AlP [P-6m2, hexagonal] by DFT-PBE → density of states within about 0.2 eV of the Fermi energy 0.308 states/eV per atom, average band velocity magnitude at EF 11.30 10⁵ m/s, ΔE relative to the WZ phase 480.9 meV/atom
Rb₂Te [Fm-3m, cubic], in the unit cell of Rb₂Se by DFT-PBEsol → theoretical direct band gap 2.639 eV
Al₂O₃ [R-3, rhombohedral] by GW (G0W0 from PBEsol) → theoretical direct band gap 8.511 eV [experiment: Al2O3 (α (sapphire), R-3c): band gap 8.8 eV]
ZnMgSe₂ [R3m, rhombohedral] by DFT-PBE → calculated density 4.069 g/cm^3, nearest-neighbor distance averaged over all atoms 2.512 Å, length of lattice vector a 4.146 Å, cell parameter along the c axis 20.37 Å, Se-site bond length averaged over the 4 nearest neighbours 2.542 Å
GaCuSi₂O₆ [C2/c, monoclinic], in the unit cell of CuAlSi₂O₆ by DFT-PBEsol → nearest-neighbor distance averaged over all atoms 1.665 Å, Ga-site bond length averaged over the 4 nearest neighbours 1.836 Å
Sc2InGaO6 [P-6m2] by DFT-PBEsol → length of lattice vector a 3.408 Å, cell parameter along the c axis 11.85 Å, calculated density 5.161 g/cm^3, nearest-neighbor distance averaged over all atoms 2.029 Å
GeSi₂C₃ [P3m1, trigonal] by LAK → volume per atom 11.4 Å³ per atom
Li3Hg [Fm-3m] by revPBE → volume per atom 16.9 Å³ per atom [experiment: volume 17.65 Å³/atom (diffraction)]
SI [Aea2, orthorhombic], in the unit cell of SBr by rev-vdW-DF2 → theoretical band-gap energy 0.52 eV
ZnHg₄S₅ [R3m, rhombohedral], biaxially strained by -0.8% in the (10-10) plane by DFT-PBE → length of lattice vector a 4.171 Å, cell parameter along the c axis 50.80 Å, calculated density 6.750 g/cm^3, nearest-neighbor distance averaged over all atoms 2.508 Å, minimum first-shell distance around S 2.340 Å, maximum first-shell S–neighbour separation r_max 2.576 Å
fergusonite NbYO₄ by mBJ → theoretical direct band gap 4.574 eV [experiment: optical gap 4.4 eV (at an unstated temperature, from Tauc plots of transmittance, on a single crystal)]
α-Si₃N₄, -2.4% [0001] uniaxial strain by DFT (LDA) → conduction-band effective mass 0.68 mₑ [experiment: Si3N4 (amorphous): electron mass 0.5 m_e (film, approximate value)]
Gd2AuAs4 [P-4m2] by SevenNet-0 (machine-learned potential) (remark: without LO-TO splitting) → highest-frequency Γ mode without LO–TO splitting 160 cm^-1
InAl₃N₄ [I4/mmm, tetragonal], in the unit cell of Sc₃InN₄ by DFT-PBEsol → nearest-neighbor distance averaged over all atoms 2.199 Å, Al-site bond length averaged over the 6 nearest neighbours 2.245 Å
PtRuGeSi [P2₁, monoclinic], biaxially strained by -0.75% in the (010) plane by MACE-MPA-0+D3(BJ) (machine-learned potential) → strain-induced change in total energy 1.103 meV/atom, avg. in-plane stress (+ = tension) -1.724 GPa
ReMoS₃Se [Pmm2, orthorhombic], +1.6% strain along [010], no Poisson relaxation by optB88-vdW → density of states within about 0.4 eV of the Fermi energy 0.444 states/eV per atom
SnZrBa₂O₆ [P4/mmm, tetragonal] by DFT-PBE → theoretical band-gap energy 2.36 eV [experiment: BaZr0.5Sn0.5O3 (alloy, Pm-3m): band gap 4.2 eV (UV-vis diffuse reflectance at room temperature)]
cubic Sr₂Si by SevenNet-l3i5 (machine-learned potential) → Hill shear modulus 14.62 GPa, E_VRH 37.60 GPa, elastic tensor component C11 57.31 GPa, elastic tensor component C12 15.18 GPa, elastic tensor component C44 11.41 GPa, Poisson's ratio from the Hill-averaged bulk and shear moduli 0.285
GaCuOTe [P3m1, trigonal], under 4.5 GPa by DFT-PBEsol → length of lattice vector a 3.496 Å, cell parameter along the c axis 6.482 Å, calculated density 6.701 g/cm^3, nearest-neighbor distance averaged over all atoms 2.132 Å, minimum first-shell distance around Te 2.499 Å, maximum first-shell Te–neighbour separation r_max 2.739 Å
CrLa₂O₆ [I-42m, tetragonal], biaxially strained by -1.5% in the (001) plane by DFT-PBE → volume per atom 15.8 Å³ per atom [experiment: unstrained CrLa2O6 (C2/c): volume 14.26 Å³/atom (diffraction)]
HfNI [R-3m] by MACE-MPA-0+D3(BJ) (machine-learned potential) (remark: without LO-TO splitting) → highest-frequency Γ mode without LO–TO splitting 562 cm^-1
GeSiCSn [Pmm2, orthorhombic] by DFT-PBEsol → density of states within about 0.2 eV of the Fermi energy 0.264 states/eV per atom, average band velocity magnitude at EF 8.369 10⁵ m/s
K2HfF6 [C2/c], +2% biaxial strain in the (001) plane, other dimensions held by HSE06@PBE → theoretical band-gap energy 9.12 eV
Pd₂Co₃Fe [P3m1, trigonal] by DFT (LDA) (remark: doubtful: it includes the strain energy of another functional's geometry) → ΔEf 0.11 eV atom⁻¹